Simulation summary

Formula	Space group	Method	Mean atomic volume [A^3/atom]	measured
ThAuIn	P63mc	r²SCAN	26.8	-
HfV₂N	P4/nmm, no. 129	r²SCAN	13.0	-
LuPt₃B	P4mm, no. 99	r²SCAN	15.5	-
Co₂As	P4/nmm, no. 129	r²SCAN	12.3	Co2As (P-62m): volume 12.40 Å³/atom (diffraction)
RbCr₃O₈	C2/m, no. 12	r²SCAN	15.6	-
Sr₂PCl	R-3m, no. 166	r²SCAN	30.1	-
RbFe(S₂O₃)₂	C2/m, no. 12	r2SCAN+U	17.7	-
LiH₂AsO₄	P4₂cm, no. 101	r2SCAN+rVV10	10.5	LiH2AsO4 (Pna21): volume 11.31 Å³/atom (diffraction)
O3-KCrS₂	-	r2SCAN+rVV10	20.1	volume 19.99 Å³/atom (diffraction)
Cs₂Fe₅O₉	P-3m1, no. 164	r2SCAN+rVV10	13.7	-
PdTeCl	C2/m	r2SCAN+rVV10	27.1	-
Cu₂MnFeS₄	I-42m, no. 121	r²SCAN	18.6	-